At the r2SCAN level, Fe<sub>4</sub>Al<sub>3</sub> (space group P1) shows an rms electron velocity at the Fermi level of 1.40 10⁵ m/s, a plasma frequency along the a axis of 1.20 eV, a plasma frequency along the b axis of 1.54 eV and an intraband plasma frequency for c-axis polarisation of 1.53 eV. At the r2SCAN level, Ti<sub>5</sub>In<sub>2</sub>Sb (space group I4/mmm) shows a density ρ of 6.70 g/cm3, an energy relative to competing phases of 12 meV/atom, an E<sub>coh</sub> per atom of 4.19 eV per atom and a density of states at the Fermi level of 0.80 per eV per atom. According to r2SCAN, the (001) surface of NiPdGe (space group P4/nmm) has an adsorption energy of H<sub>2</sub>O calculated with the r²SCAN functional of -0.36 eV, an adsorption energy of NH<sub>3</sub> calculated with the r²SCAN functional of -0.64 eV and an adsorption energy of H<sub>2</sub>O relative to that of NH<sub>3</sub> at the r²SCAN level of 0.287 eV. At the r2SCAN level, Zr2SnN (space group P63/mmc) shows a K<sub>0</sub> of 148 GPa. At the HSE06 level, TbCrTeO<sub>6</sub> (space group P-31c) (remark: 4f levels left out) shows a calculated E<sub>g</sub>^dir of 4.64 eV and a calculated band gap in the presence of spin-orbit coupling of 4.46 eV. At the r2SCAN level, the (110) surface of Pd8Al (space group I4/mmm) shows a surface energy σ of 1.65 J m-2. According to r2SCAN, the (100) surface of Ag2GeS3 (space group Cmc21) (remark: on (100), next to Ge and S) has an activation barrier E<sub>a</sub> for dissociative adsorption of H<sub>2</sub>(g) calculated with the r2SCAN functional of 1.707 eV, an E<sub>ads</sub>(dissociated H<sub>2</sub>, adjacent fragments, r2SCAN) of 1.38 eV and a H<sub>2</sub> dissociation TS energy (r2SCAN) of 1.71 eV. According to r2SCAN, ZrPt3 (space group P63/mmc) has a net magnetization of 0.00 μB per atom. According to r2SCAN, ordered Zr<sub>0.75</sub>Ti<sub>0.25</sub>As (space group P3m1) has a density ρ of 6.55 g/cm3, an energy relative to competing phases of 7 meV/atom, an E<sub>coh</sub> per atom of 5.41 eV per atom and a density of states at the Fermi level of 0.38 per eV per atom. At the HSE06 level, TlAgSe (space group Pnma) shows a heat of formation of -0.31 eV per atom. Experimentally, it has a formation enthalpy of -74.3 kJ/mol (298 K, EMF). At the r2SCAN level, Ru<sub>2</sub>WSi (space group P4/mmm) shows a net magnetization of 0.00 μB per atom. According to BEEF-vdW, on RPBE's structures, EuGe2-type calcium disilicide(01-11) (space group P-3m1) has a BEEF-vdW oxygen adsorption energy E<sub>ads</sub> of -1.78 eV, an OOH adsorption energy (BEEF-vdW) of 1.88 eV and a ΔΔE_ads(O − OOH) from DFT with BEEF-vdW of -3.67 eV. At the r²SCAN+rVV10 level, a neutral In vacancy in In5As3Se3 (space group Pmm2) (In-rich) shows an E<sub>f</sub> of 2.87 eV. At the r2SCAN level, BaHf<sub>3</sub>N<sub>4</sub> (space group P6<sub>3</sub>/mmc) shows a modulus of elasticity in shear of 129 GPa and a Young's modulus of 316 GPa. At the r2SCAN level, La<sub>3</sub>O<sub>3</sub>Se(100) (space group C2/m) shows a molecular H<sub>2</sub> adsorption energy (DFT, r2SCAN) of -0.11 eV. At the r²SCAN+rVV10 level, SrLaBi (space group I4/mmm) (remark: the magnetic order is undecided) shows a maximum local moment m<sub>max</sub> of 0.37 Bohr magnetons, a J<sub>s</sub> of 0.07 T, an abs(P(E<sub>F</sub>)) of 26 % and a ferromagnetic stabilization energy relative to the lowest competing magnetic order of -0.2 meV per magnetic atom.